Computed values

ScAlTa2O8 (Imm2, No. 44) | LDA | calculated minimum direct energy gap: 2.683 eV
MgRuAl (Pmmm, No. 47) | HSE06 | magnetic moment per atom: 0.14 μB/atom
La3CuO6 (P2/m, No. 10) | r2SCAN (remark: doubtful) | effective mass of electrons: 2.07 m₀
GaAl2As2Sb (I-4m2, No. 119), at 6 GPa | PBEsol (remark: without LO-TO splitting) | highest Γ-point phonon frequency: 395 cm⁻¹
3R-LaCuO2, biaxial ε∥ = -2.4%, (0001) plane | PET-OMAD-S (machine-learned potential) | mean atomic volume: 17.4 Å³ per atom [measured: unstrained LaCuO2 (R-3m): volume = 18.10 Å³/atom (diffraction)]
CaPbCdO2Cl2 (Cm) | mBJ (remark: doubtful) | effective mass of electrons: 1.04 m₀
SrPbAlNbO6 (F-43m, No. 216) | r2SCAN | hole effective mass mh* harmonically averaged over directions: 0.957 m₀ | frequency of the highest optical mode at Γ in the computed cell: 831.2 cm⁻¹
Cu2CdSiS4 (Pmn21), at 2.5 GPa | PBEsol (remark: without LO-TO splitting) | highest Γ-point phonon frequency: 529 cm⁻¹
cubic caesium potassium antimonide, biaxial ε∥ = -2%, (001) plane | BEEF-vdW | energy relative to the unstrained structure: 2.187 meV/atom | average in-plane stress (tensile positive): -0.398 GPa
ScSbSe (I4/mmm, No. 139) | SOGGA11 | K0: 75 GPa
TiMoN (P4/mmm, No. 123) | SCAN+rVV10 | formation energy from the elements: -1.04 eV/atom
NbRh2Zn (Fm-3m, No. 225) | rev-vdW-DF2 | mean atomic volume: 14.7 Å³ per atom
PtPdAgIn (Cmm2, No. 35) | PBEsol | DOS near EF (about ±0.4 eV): 0.298 states/eV per atom | frequency of the highest optical mode at Γ in the computed cell: 191.4 cm⁻¹
HfNbWAl9 (Fmm2, No. 42) | PBEsol | minimum optical phonon frequency ω_min at the Γ point (imaginary modes negative): 102.5 cm⁻¹
Cs2NaInBr4 (P2/m) | AM05 | hole effective mass mh* harmonically averaged over directions: 1.093 m₀
metallic rhodium (R-3m, No. 166) | r2SCAN | DOS near EF (about ±0.2 eV): 1.474 states/eV per atom | average Fermi velocity: 4.116 10⁵ m/s
MoRu4Co (R3, No. 146), biaxial ε∥ = -0.8%, (0001) plane | vdW-DF2 | DOS near EF (about ±0.2 eV): 1.232 states/eV per atom
Sr2TiGaN (P4/mmm, No. 123) | LDA | mean atomic volume: 22.0 Å³ per atom
Ga3PN2 (Cmc21, No. 36), using the Ga3AsN2 cell parameters | HSE06 | calculated bandgap: 2.61 eV
RuPdSi2 (P4/mmm) | rSCAN | DOS near EF (about ±0.2 eV): 0.403 states/eV per atom | average Fermi velocity: 5.509 10⁵ m/s
LiCuSc2Se4 (I-42m, No. 121) | rev-vdW-DF2 | calculated bandgap: 1.50 eV
YCoAl2 (Cmcm) | PBEsol | mean atomic volume: 17.2 Å³ per atom
hcp hafnium metal, biaxial ε∥ = +1%, (10-10) plane | HSEsol | minimum optical phonon frequency ω_min at the Γ point (imaginary modes negative): 49.51 cm⁻¹
PbCdSe2 (P4/nmm, No. 129) | HSEsol | calculated bandgap: 0.41 eV
ZnCdHgO3 (P1) | PBEsol | shear modulus (VRH average): 16.05 GPa | modulus of elasticity (Hill average): 45.94 GPa | frequency of the highest optical mode at Γ in the computed cell: 500.4 cm⁻¹ | mixing energy relative to ZnCd2O3 and ZnHg2O3 in the Cc structure: 0.689 meV/atom | Poisson's ratio νH in the Hill approximation: 0.431 | aggregate compressional wave velocity VP: 4.078 km/s
Sb2AlP2As (P-3m1, No. 164) | PET-OMAD-S (machine-learned potential) | shear modulus (VRH average): 36.35 GPa | modulus of elasticity (Hill average): 95.19 GPa | elastic stiffness c11: 127.3 GPa | elastic stiffness c12: 49.98 GPa | elastic stiffness c13: 69.56 GPa | elastic stiffness c33: 116.3 GPa
Ta4VCN4 (P3m1, No. 156) | r2SCAN | formation energy from the elements: -1.11 eV/atom
TiN (P-6m2) | r²SCAN+rVV10 | formation energy from the elements: -1.69 eV/atom [measured: TiN (cubic, Fm-3m): formation enthalpy = -338 kJ/mol (298 K)]
rock-salt ZrN (Fm-3m), +1.6% biaxial strain in the (110) plane | r2SCAN | calculated density: 7.101 g cm⁻³ | average nearest-neighbor distance ⟨dNN⟩: 2.298 angstrom | d_min(N–first shell): 2.298 angstrom | longest N bond length in the first coordination shell: 2.330 angstrom | (110) out-of-plane strain: -1.152 % [measured: unstrained ZrN (fcc, Fm-3m): density = 7.35 g/cm³]
TaRuIrCo (Pmmm, No. 47) | r2SCAN | electron-phonon coupling strength λ: 0.354 | mean free path of electrons at 300 K: 7.792 nm
Hf2ZrS4Te2 (P3m1, No. 156) | HSE06+D3(BJ) | elastic stiffness c33: 57.21 GPa | elastic stiffness c44: 16.95 GPa | Poisson's ratio νH in the Hill approximation: 0.211
NbTa2Mo3 (Amm2, No. 38) | r2SCAN | electron-phonon coupling strength λ: 0.337 | mean free path of electrons at 300 K: 11.61 nm